Calculated properties

Compound & Space group & Case & Method & Remark & Result & measured \\
\hline
Si$_{39}$C$_{41}$ & P$\bar{4}$ & - & DFT-HSE06 & - & formation enthalpy -0.23 eV atom⁻¹ & - \\
SrMgSbF & R-3m & - & DFT-HSE06 & - & calculated electronic band gap 1.97 eV & - \\
MgV$_3$O$_6$ & P1 & - & r2SCAN+U & - & shear modulus 63 GPa; elastic modulus (E) 158 GPa & - \\
L12 titanium trialuminide & Pm$\bar{3}$m & - & DFT-r2SCAN & - & formation enthalpy -0.41 eV atom⁻¹ & TiAl3 (I4/mmm): formation enthalpy = -148 kJ/mol (at 298 K, by direct reaction calorimetry) \\
NbPtAl & F$\bar{4}$3m & - & DFT-r2SCAN & - & crystallographic density D$_x$ 9.47 g/cc; energy relative to competing phases 20 meV per atom; E$_{coh}$ per atom 6.03 eV atom⁻¹ & - \\
rutile (titanium(IV) oxide) & - & (100) surface plane & DFT-r2SCAN & on (100), C next to Ti, H to O & activation barrier E$_a$ for CH$_4$(ads) dissociation calculated with the r2SCAN functional 1.80 eV; DFT-r2SCAN reaction barrier for CH$_4$ dissociation starting from the free molecule and clean surface 1.73 eV & - \\
Ba$_{23}$SnN$_8$F$_{24}$ & Cm & - & r2SCANh & - & average volume per atom 22.6 A^3/atom & - \\
Ti$_3$Ge & I4/mmm & (100) surface plane & DFT-r2SCAN & - & surface energy γ 1.80 J/m2 & - \\
tantalum disulphide & Pmma & - & r2SCAN+rVV10 & - & crystallographic density D$_x$ 6.67 g/cc; energy relative to competing phases 50 meV per atom; E$_{coh}$ per atom 5.99 eV atom⁻¹; DOS(E$_F$) 0.24 per eV per atom & TaS2 (hexagonal, P63/mmc): density = 6.86 g/cm³; TaS2 (phase not stated): cohesive energy = 5.87 eV per atom \\
BiW$_2$Se$_3$SBr$_2$Cl & P$\bar{1}$ & - & DFT-r2SCAN & - & average volume per atom 26.5 A^3/atom & - \\
Ba$_2$Sc$_2$O$_5$ & I4/mmm & - & a learned potential, on a structure that the potential relaxed and DFT didn't & - & V$_{MLIP}$ (MLIP-relaxed geometry, not DFT-relaxed) 16.01 A^3/atom; energy of formation ΔE$_f$ from a machine-learned interatomic potential at the geometry optimized with that potential rather than DFT -3.493 eV atom⁻¹; ML-potential decomposition energy (negative if stable, structure relaxed by the potential and not by DFT) 55 meV per atom & - \\
KBa$_3$CaB$_3$N$_6$ & R$\bar{3}$m & - & DFT-HSE06 & - & average volume per atom 17.4 A^3/atom & - \\
TaZn$_2$Al & P4/mmm & (221) surface plane & DFT-r2SCAN & - & electron work function 4.42 eV & - \\
CaNi$_4$B & P6/mmm & - & DFT-PBEsol & - & shear modulus 77 GPa; elastic modulus (E) 197 GPa & - \\
Sr$_3$Ir$_8$Ge$_7$Si & P4mm & (001) surface plane, slab: large & DFT-r2SCAN & - & r²SCAN ΔE$_{ads}$(H) -0.28 eV; ΔE$_{ads}$(CO) at the r²SCAN level -0.22 eV; r2SCAN adsorption energy of H relative to that of CO -0.06 eV & - \\
MnGaN$_2$ & I$\bar{4}$2d & - & DFT-r2SCAN & - & shear modulus 59 GPa; elastic modulus (E) 159 GPa & - \\
Ti$_3$Mn$_2$Si$_3$ & P6$_3$/mcm & - & DFT-r2SCAN & - & compression modulus 149 GPa & - \\
Ti2Nb4N3Cl5F & Cm & - & r2SCAN+D4 & - & exfoliation energy (E$_{exf}$) 11.6 meV/Å^2; exfoliation energy E$_{exf}$ (dispersion term omitted) 2.1 meV/Å^2 & - \\
K$_2$AgSbTe$_3$ & P2$_1$3 & - & DFT-HSE06 & - & calculated electronic band gap 1.91 eV & - \\
Rb$_2$KZr$_2$I$_7$ & C2/c & - & r2SCAN+rVV10 & - & crystallographic density D$_x$ 4.49 g/cc; energy relative to competing phases 41 meV per atom; E$_{coh}$ per atom 3.39 eV atom⁻¹ & - \\
CsHf$_2$As$_3$ & P$\bar{3}$m1 & - & r2SCAN+rVV10 & - & shear modulus 40 GPa; elastic modulus (E) 98 GPa & - \\
LiBeB$_5$As & Cmce & - & DFT-HSE06 & - & calculated electronic band gap 2.99 eV & - \\
NbCoSi & Pnma & - & DFT-PBEsol & - & shear modulus 136 GPa; elastic modulus (E) 342 GPa & - \\
Nb$_{13}$VAlB$_{30}$ & P$\bar{6}$m2 & (0001) surface plane & DFT-r2SCAN & - & electron work function 3.98 eV & - \\